First-principles data

Crystal; Space group; Case; experiment; Theory; Result
baddeleyite (zirconia); -; -; band gap 5.5 eV; HSE06@PBE; "theoretical widest DOS gap near the Fermi level EF 5.558 eV; theoretical HOMO-LUMO gap 5.558 eV"
SnMg₂SiO₆; R3; gallium replacing tin (Ga_{Sn}), 1 in 4; -; HSE06; "theoretical widest DOS gap near the Fermi level EF 5.238 eV; theoretical HOMO-LUMO gap 0.000 eV; total spin moment per cell 1 μB; largest atomic spin magnetic moment 0.158 μB"
NaLiSbNbO₆; R3; -; -; PBE0; "theoretical widest DOS gap near the Fermi level EF 4.881 eV; theoretical HOMO-LUMO gap 4.881 eV"
KTlCr2F6; Fm-3m; -; -; revPBE; "theoretical widest DOS gap near the Fermi level EF 0.242 eV; theoretical HOMO-LUMO gap 0.000 eV"
Al2PAs; R3m; neutral P-on-As antisite, under +4.5% of biaxial strain in the (0001) plane ({111} on the underlying cubic axes), 28-atom cell; -; PBE0@PBE; "theoretical widest DOS gap near the Fermi level EF 2.538 eV; theoretical HOMO-LUMO gap 2.538 eV"
WMoTe4; P-3m1; -; -; r2SCAN; "theoretical widest DOS gap near the Fermi level EF 0.834 eV; theoretical HOMO-LUMO gap 0.834 eV"
Mg₂GeSiN₄; Pc; carbon replacing nitrogen (C_{N}) (site 2 of 4), 1 in 16; -; PBE; "theoretical widest DOS gap near the Fermi level EF 2.289 eV; theoretical HOMO-LUMO gap 0.623 eV"
ordered Ge₀.₂₅Si₀.₇₅O₂; P4̄; -; -; TPSS; "theoretical widest DOS gap near the Fermi level EF 5.532 eV; theoretical HOMO-LUMO gap 5.532 eV"
tetragonal tungsten trioxide; P4/ncc; nitrogen replacing oxygen (N_{O}) (next to 1 W), 8.33% N; WO3 (P21/c): band gap 2.7 eV (n-type); r2SCAN; "theoretical widest DOS gap near the Fermi level EF 0.536 eV; theoretical HOMO-LUMO gap 0.000 eV"
ordered In₀.₂₅Ga₀.₇₅Se; P3m1; neutral native indium interstitial (Inᵢ), under -1% of biaxial strain in the (0001) plane, 32-atom cell; -; LDA; "theoretical widest DOS gap near the Fermi level EF 0.794 eV; theoretical HOMO-LUMO gap 0.000 eV"
PAsO₄; Pnma; germanium replacing phosphorus (Ge_{P}), 1 in 8; -; HSE06@PBE; "theoretical widest DOS gap near the Fermi level EF 4.535 eV; theoretical HOMO-LUMO gap 1.731 eV; total spin moment per cell 1 μB; largest atomic spin magnetic moment 0.412 μB"
LaAlO3; I4/mcm; neutral O interstitial, 40-atom cell; undoped LaAlO3 (R-3c): band gap 5.6 eV (single crystal, optical measurement); LAK; "theoretical widest DOS gap near the Fermi level EF 4.542 eV; theoretical HOMO-LUMO gap 4.542 eV"
Sc2S3; C2/m; Se substituting for S (site 1 of 2), 1 in 18; undoped Sc2S3 (Fddd): band gap 2.8 eV; optB88-vdW; "theoretical widest DOS gap near the Fermi level EF 0.783 eV; theoretical HOMO-LUMO gap 0.783 eV"
Ga₆TeSe₅; Cm; neutral tellurium-on-selenium antisite (Te_{Se}) (site 5 of 5), 36-atom cell; -; HSE06@PBE; "theoretical widest DOS gap near the Fermi level EF 1.319 eV; theoretical HOMO-LUMO gap 1.319 eV"
AlIn₃P₃As; P3m1; -; -; WC; "theoretical widest DOS gap near the Fermi level EF 0.491 eV; theoretical HOMO-LUMO gap 0.491 eV"
InPS4; I-4; -; band gap 3.44 eV; PBE; "theoretical widest DOS gap near the Fermi level EF 2.359 eV; theoretical HOMO-LUMO gap 2.359 eV"